{"compound": "XeF4", "space_group": "I4/m, no. 87", "system": "P = 2 GPa", "method": "mTASK", "calculated smallest direct gap [eV]": 4.912}
{"compound": "C4H5ClN2O4", "space_group": "P21/c", "system": "at 3 GPa", "method": "rVV10", "calculated smallest direct gap [eV]": 3.076}
{"compound": "Be3CdS4", "space_group": "P-43m, no. 215", "method": "HSE06", "calculated smallest direct gap [eV]": 4.166}
{"compound": "ordered In0.25Al0.75P0.5Sb0.25As0.25", "space_group": "Cm, no. 8", "system": "-1% equibiaxial strain in (100)", "method": "HSE06", "calculated smallest direct gap [eV]": 1.685, "hole mass (harmonic mean over directions) [m_e]": 0.256, "energy relative to the unstrained cell [meV/atom]": 2.481, "mean in-plane stress, positive in tension [GPa]": -1.645}
{"compound": "Y2Se3", "space_group": "R-3, no. 148", "method": "HSE06", "calculated smallest direct gap [eV]": 3.147}
{"compound": "Pb2ZrSnO6", "space_group": "P4/mmm, no. 123", "method": "evGW0@r2SCAN", "calculated smallest direct gap [eV]": 3.112, "median energy of the optical transitions [eV]": 6.918}
{"compound": "LaPtSbO6", "space_group": "P312, no. 149", "system": "-0.8% equibiaxial strain in (10-10)", "method": "B3LYP", "calculated smallest direct gap [eV]": 4.609}
{"compound": "CTe2", "space_group": "Pbcn, no. 60", "system": "P = 1.5 GPa", "method": "GW (G₀W₀@r2SCAN)", "calculated smallest direct gap [eV]": 1.369}
{"compound": "Na2HCl", "space_group": "P4/mmm, no. 123", "method": "HSE06", "calculated smallest direct gap [eV]": 4.950, "hole mass (harmonic mean over directions) [m_e]": 1.296}
{"compound": "beta-V2O5", "space_group": "P2_1/m, no. 11", "system": "uniaxial ε_[010] = +3%, ε⊥ = 0", "method": "HSE06+D3(BJ)", "calculated smallest direct gap [eV]": 3.066, "experimental value": "unstrained V2O5 (Pmmn): smallest direct gap 2.3 eV (powder, diffuse reflectance)"}
{"compound": "Ba2PbS3", "space_group": "P-3m1, no. 164", "system": "in the Ba2CaS3 lattice", "method": "HSE06", "calculated smallest direct gap [eV]": 2.873}
{"compound": "AgAlSiTe4", "space_group": "I-4, no. 82", "system": "uniaxial ε_[001] = +2.4%, ε⊥ = 0", "method": "HSE06", "calculated smallest direct gap [eV]": 2.391, "hole mass (harmonic mean over directions) [m_e]": 0.355, "energy relative to the unstrained cell [meV/atom]": 2.523, "uniaxial stress, positive in tension [GPa]": 1.070}